Crystal & Space group & System & experiment & Method & Remark & Result \\
\hline
MgCdZn$_2$Te$_4$ & Cm & - & - & SevenNet-0 (machine-learned potential) & - & enthalpy of formation -0.6 eV per atom \\
NaAs & P2$_1$2$_1$2$_1$ & at 3 GPa & - & PBEsol & - & cell volume per atom 22 Å³ per atom \\
beta-silicon nitride & P6$_3$/m & - & formation enthalpy -828 kJ/mol, or -1.226 eV/atom (powder, 298.15 K, fluorine combustion calorimetry) & r²SCAN & doubtful: it includes the strain energy of another functional's geometry & enthalpy of formation -1.3 eV per atom \\
HfZr$_2$GeO$_8$ & P$\bar{4}$m2 & - & - & SevenNet-l3i5 (machine-learned potential) & - & cell volume per atom 11 Å³ per atom \\
double perovskite barium lutetium tantalate & - & - & - & PBEsol & - & calculated electronic band gap 3.3 eV \\
sphalerite-type cadmium selenide & - & at 6 GPa & CdSe (zincblende, F-43m) at ambient pressure: zone-centre TO phonon 169 cm⁻¹ (300 K) & r²SCAN & without LO-TO splitting & top zone-centre optical mode 192 cm-1 \\
HfW$_4$NbC$_6$ & P3m1 & - & - & r²SCAN & - & cell volume per atom 11 Å³ per atom \\
BiSbI$_6$ & - & free-standing 2D crystal, uniaxial strain ε$_{xx}$ = +2%, x ∥ shortest lattice vector & - & r²SCAN & - & IP 6.6 eV \\
cubic perovskite AgMgF3 & Pm-3m & on the lattice of NaMgF3 & - & PBEsol & - & Voigt–Reuss–Hill shear modulus 39.98 GPa; Young's modulus E in the Hill approximation 104.6 GPa; elastic tensor component C$_{11}$ 163.5 GPa; elastic tensor component C$_{12}$ 54.45 GPa; elastic tensor component C$_{44}$ 32.42 GPa \\
InZnSiN3 & Cc & - & - & PBEsol & - & calculated electronic band gap 1.6 eV \\
NiCo$_2$Si & Fm$\bar{3}$m & - & - & PBEsol & - & lowest zone-centre optic mode frequency (negative when imaginary) 188.3 cm-1 \\
Sb$_2$S$_3$ (antimony trisulfide) & - & free-standing 2D crystal, biaxial in-plane strain ε = +2.4% & - & revPBE+D3(BJ) & - & IP 5.7 eV \\
InGaAl2N4 & I-4, no. 82 & - & - & LDA & - & calculated direct gap E$_g$,dir 2.132 eV \\
BaSnO$_2$ & R3m & - & - & PBE & - & hole effective mass (harmonic mean over directions) 1.122 m_0 \\
Rb$_2$PdTe$_2$ & Immm & under biaxial strain of -1.5% in the (001) plane & - & PET-OMat-S (machine-learned potential) & - & cell volume per atom 35 Å³ per atom \\
β′-AgZn & Pm$\bar{3}$m & (001) in-plane biaxial strain of +2%, no out-of-plane cell relaxation & - & PET-OMAD-S (machine-learned potential) & - & ΔE vs. the undeformed cell 7.666 meV per atom; average of the two in-plane principal stresses (tension taken as positive) 3.857 GPa \\
InGa$_2$Al$_2$As$_5$ & R3m & - & - & PET-MAD-S 1.6 (machine-learned potential) & - & elastic tensor component C$_{44}$ 32.16 GPa; Poisson's ratio (Voigt–Reuss–Hill average) 0.258; calculated Vickers hardness (empirical relation) 5.518 GPa; polycrystalline P-wave velocity 4.866 km s⁻¹; transverse acoustic velocity v$_T$ in polycrystalline form 2.778 km s⁻¹; θ$_D$ from elastic constants 318.9 K \\
Pb2SnCd2Se5 & R3m & - & - & PBEsol & - & crystallographic density D$_x$ 7.556 g/cm3; mean nearest-neighbor separation 2.897 Å; a 4.167 Å; c lattice constant 50.55 Å; mean distance between the selenium site and the 6 closest atoms 2.940 Å \\
TiS$_2$ (titanium disulfide) & P$\bar{3}$m1 & - & - & r2SCAN+rVV10 & doubtful: the gap is so narrow that the bands may be crossed or inverted & calculated direct gap E$_g$,dir 0.604 eV \\
PbSnBi$_2$ & R3m & - & - & optB88-vdW & - & N(E) within ~0.2 eV of E$_F$ 0.537 states/eV per atom; average electron speed at the Fermi level 9.888 10⁵ m/s \\
tetragonal perovskite barium titanate & - & - & formation enthalpy -1659.8 kJ/mol (298 K) & MS2 & doubtful: it includes the strain energy of another functional's geometry & enthalpy of formation -3.2 eV per atom \\
Na$_2$NiV$_2$O$_7$ & P1 & - & - & PBE+U & - & a 5.146 Å; b-axis lattice constant 8.464 Å; c lattice constant 8.464 Å \\
MgZn$_2$O$_3$ & Imm2 & uniaxially strained by -2.4% along [001] & - & PBEsol & - & a 3.272 Å; b-axis lattice constant 9.778 Å; c lattice constant 4.427 Å; crystallographic density D$_x$ 4.762 g/cm3; mean nearest-neighbor separation 1.967 Å; shortest O–neighbor distance in the first coordination shell 1.961 Å \\
SnGeC$_{14}$ & Imm2 & - & - & PBE & - & enthalpy of formation 1.0 eV per atom \\
RuIrNiAl & R3m & - & - & SevenNet-l3i5 (machine-learned potential) & without LO-TO splitting & top zone-centre optical mode 365 cm-1 \\
KBaI$_3$ & P4/mbm & - & - & PW91 & without LO-TO splitting & top zone-centre optical mode 125 cm-1 \\
HfNb5Ti4Si6 & Amm2 & - & - & SevenNet-l3i5 (machine-learned potential) & - & lowest zone-centre optic mode frequency (negative when imaginary) 72.08 cm-1 \\
TiMoN$_2$ & Pmm2 & under biaxial strain of +1% in the (100) plane & - & PBEsol & - & cell volume per atom 10 Å³ per atom \\
rhombohedral antimony & R$\bar{3}$m & at 2 GPa & - & PBE & - & ΔV/V -5.126 % \\
KAlMo$_2$O$_8$ (potassium aluminum molybdate) & P$\bar{3}$m1 & (0001) in-plane biaxial strain of +2.4%, no out-of-plane cell relaxation & - & PET-OMat-S (machine-learned potential) & - & ΔE vs. the undeformed cell 9.616 meV per atom; average of the two in-plane principal stresses (tension taken as positive) 3.694 GPa \\
zinc-blende ZnS & F-43m & - & - & revPBE & doubtful: it includes the strain energy of another functional's geometry & relative energy E$_{rel}$ vs. the P63mc (form 1) polymorph -0.48 meV per atom \\
In$_6$WO$_{12}$ & R$\bar{3}$ & +2% axial strain along [11$\bar{2}$0] at fixed cross-section & - & r²SCAN & - & mean nearest-neighbor separation 2.037 Å; shortest In–neighbor distance in the first coordination shell 2.088 Å; d$_{max}$ from In to its first coordination shell 2.333 Å \\